Calculations on t-zirconia (-4.5% biaxial strain in the (100) plane) with PBE yield an electron band mass of 0.77 m_e.

With PBE, we obtain for B2 ScRu in Pm-3m an electronic DOS in a window of about ±0.2 eV centered on the Fermi energy of 0.942 states/eV per atom and a Fermi velocity averaged over the Fermi surface of 5.119 10⁵ m/s.

Calculations on beta-indium sulfide (-1.5% biaxial strain in the (001) plane, other dimensions held) with MACE-MPA-0+D3(BJ) (machine-learned potential) yield an energy relative to the unstrained structure of 4.098 meV atom⁻¹ and a mean biaxial stress (tension positive) of -1.915 GPa.

Calculations on MnPtTe2 in #51 with PBEsol yield a distance from Mn to its farthest first-shell neighbor of 2.758 angstrom.

Calculations on CrMoN2 in #156 (-3% uniaxial strain along [1-100], other dimensions held) with PET-OMat-S (machine-learned potential) yield an energy relative to the unstrained structure of 11.82 meV atom⁻¹ and a uniaxial tensile stress (negative in compression) of -15.58 GPa.

Experiment gives TiO2 (I41/amd) a static permittivity of 31 (anatase). Calculations on anatase titanium dioxide with PBEsol yield a static dielectric constant of 48.6.

With PBE, we obtain for W2MoN3 in Amm2 (+1.5% biaxial strain in the (010) plane) (remark: doubtful) an energy relative to the unstrained structure of 10.32 meV atom⁻¹.

With PBE, we obtain for MgCdTe2 in #115 (-1.6% uniaxial strain along [001]) a lowest zone-centre optic mode frequency (negative when imaginary) of 43.54 cm^-1.

With revPBE, we obtain for niobium phosphide (NbP) in #187 an electronic DOS in a window of about ±0.2 eV centered on the Fermi energy of 0.265 states/eV per atom, a Fermi velocity averaged over the Fermi surface of 3.078 10⁵ m/s and a ΔE relative to I41md of 8.62 meV atom⁻¹.

Calculations on La3YO6 in #156 (+1% biaxial strain in the (0001) plane) with PET-MAD-S 1.6 (machine-learned potential) yield an energy relative to the unstrained structure of 2.332 meV atom⁻¹ and a mean biaxial stress (tension positive) of 2.362 GPa.

Calculations on Sc2MnAlO6 in P4/mmm with PET-OMat-S (machine-learned potential) (remark: without LO-TO splitting) yield a maximum zone-center phonon frequency (no LO-TO splitting) of 830 cm^-1.

With r2SCAN, we obtain for V3AsO7 in #160 a total magnetic moment per atom of 0.55 μB per atom.

Experimentally, Mn (I-43m) has an ordered moment of 1.7 μB (for Mn). Calculations on manganese (Mn) in #229 with PBE (remark: not the ground state) yield an elastic constant C12 of 238.9 GPa, an elastic constant C44 of 141.7 GPa and a maximum local spin moment of 0.833 μB.

Experiment gives GeS (orthorhombic, Pnma) a formation enthalpy of -0.358 eV/atom. Calculations on rock-salt germanium monosulfide with vdW-DF-C09 yield an enthalpy of formation of -0.55 eV atom⁻¹.

When unstrained CuTaN2 (R-3m) is measured, the volume is 12.38 Å³/atom (293 K, diffraction). Calculations on delafossite-type copper tantalum nitride (-2.4% biaxial strain in the (0001) plane) with r2SCAN yield an average volume per atom of 12.0 A^3/atom.

Calculations on TaWCN in Pmm2 with rev-vdW-DF2 yield an average volume per atom of 10.6 A^3/atom.